Computed values

* face-centered cubic palladium, (001) slab, 3.9 Å thin film: DFT-PBEsol specific surface energy 1.91 J m-2; vs experimental value: Pd (fcc, Fm-3m): mean surface energy = 2.1 J/m²
* C (carbon), O(C) in a sheet, 1 out of 32: PW91 electron affinity 3.50 eV
* FePtPdNi (Pmmm): DFT-r2SCAN DOS near EF (about ±0.4 eV) 0.655 states/eV per atom, spin polarisation near the Fermi level -57.54 %, largest local magnetic moment (spin contribution) 3.435 Bohr magnetons
* VTaC2, (11-20) film, about 9 Å thick ({110} on the underlying cubic axes), with W for the outermost V: DFT-r2SCAN DOS near EF (about ±0.2 eV) 0.409 states/eV per atom
* ordered W0.5Mo0.5Te2 (#8), 2D form, number of layers: 3: PBE+D3(BJ) (remark: doubtful) valence band maximum below the vacuum level 4.68 eV
* Ba4Sr (I4/m): PET-MAD-S 1.6 (machine-learned potential) shear modulus (VRH average) 5.04 GPa, VRH Young's modulus 12.47 GPa, single-crystal elastic constant C11 14.29 GPa, single-crystal elastic constant C12 1.25 GPa, single-crystal elastic constant C13 6.85 GPa, single-crystal elastic constant C33 15.11 GPa
* 6H-zinc selenide (#186), Li(Zn) (site 1 of 3), 1 out of 18: DFT-PBEsol calculated maximum gap around the Fermi energy 1.266 eV, calculated energy gap between occupied and unoccupied states 0.000 eV; vs experimental value: undoped ZnSe (F-43m): band gap = 2.67 eV (300 K, direct)
* PbSnO2 (#129), 2D form, number of layers: 4: DFT (LDA) valence band maximum below the vacuum level 3.75 eV
* HfO2 (P42/nmc), (100) surface, 9.0 Å film: DFT-PBE valence band maximum below the vacuum level 5.02 eV
* TiSiC2 (#156), Nb(Ti) (site 2 of 3), 1 out of 12: DFT-PBEsol substitution energy E_sub 0.78 eV
* CaCu5-type SrCu5 (P6/mmm): PET-OMAD-S (machine-learned potential) mean atomic volume 15.3 A^3/atom; vs experimental value: volume = 16.21 Å³/atom (diffraction)
* PtAs2 (Pa-3), Pb substituting for As, 1 in 16: DFT-r2SCAN calculated energy gap between occupied and unoccupied states 0.000 eV